{"formula": "D03 Fe3Ga", "xc": "r2SCAN+SOC", "magnetic moment [μB per atom]": 1.92}
{"formula": "LuDyO4", "sg": "Cm", "xc": "TM", "magnetic moment [μB per atom]": 0.83}
{"formula": "manganese gallium nitride", "sg": "P-4m2", "case": "with the lattice vectors of Mn3AgN", "xc": "PBEsol", "magnetic moment [μB per atom]": 0.00}
{"formula": "NbCoNiAl", "sg": "F-43m", "case": "uniaxial strain ε = +2% along [111]", "xc": "WC", "magnetic moment [μB per atom]": 0.17}
{"formula": "CaRh2O6", "sg": "P-31m", "xc": "rev-vdW-DF2", "magnetic moment [μB per atom]": 0.21}
{"formula": "beta-cobalt pyroarsenate", "sg": "C2/m", "case": "under 5 GPa", "xc": "PBEsol+U+SOC", "magnetic moment [μB per atom]": 0.54}
{"formula": "MnCo", "sg": "Pmmn", "case": "on the lattice of MnIr", "xc": "optB88-vdW", "magnetic moment [μB per atom]": 0.33}
{"formula": "BaMoF6", "sg": "R-3", "xc": "optB88-vdW", "magnetic moment [μB per atom]": 0.25}
{"formula": "EuY2O4I", "sg": "P4/mmm", "xc": "r2SCAN", "magnetic moment [μB per atom]": 0.75}
{"formula": "1T-vanadium disulfide", "case": "uniaxial strain ε = -1.2% along [11-20]", "xc": "r2SCAN+D3(BJ)", "magnetic moment [μB per atom]": 0.32}
{"formula": "FePd3", "sg": "P4/mmm", "measured": "FePd3 (Cu3Au type, Pm-3m): saturation moment per atom 1.09 μB (0 K, ordered state)", "xc": "r2SCAN", "magnetic moment [μB per atom]": 0.00}
{"formula": "Pt3Ni2", "sg": "C2/m", "case": "with the lattice vectors of Rh3Ni2", "xc": "r2SCAN", "magnetic moment [μB per atom]": 0.55}
{"formula": "iron monoboride", "sg": "Cmcm", "case": "biaxially strained by +2.4% in the (001) plane, cell otherwise fixed", "measured": "unstrained FeB (Pnma): saturation moment per atom 0.56 μB (extrapolated to 0 K)", "xc": "WC", "magnetic moment [μB per atom]": 0.80}
{"formula": "cuprous chromite", "sg": "Cmcm", "case": "under 1.5 GPa", "xc": "DD-r2SCANH", "magnetic moment [μB per atom]": 0.00}
{"formula": "Fe2CoGe", "sg": "P4/mmm", "case": "+1% biaxial strain in the (100) plane", "measured": "unstrained Fe2CoGe (F-43m): saturation moment per atom 1.25 μB (polycrystal, 5 K, SQUID magnetometry at 5 T)", "xc": "BEEF-vdW", "magnetic moment [μB per atom]": 1.33}
{"formula": "TiTaO4", "sg": "I4_1md", "xc": "WC", "magnetic moment [μB per atom]": 0.16}